Benchmark for C4H6S3 (P21/c)

Volume. Calculations give 11.89 Å³/atom with r2SCAN+rVV10. Experiment gives 12.31 Å³/atom (150 K, diffraction).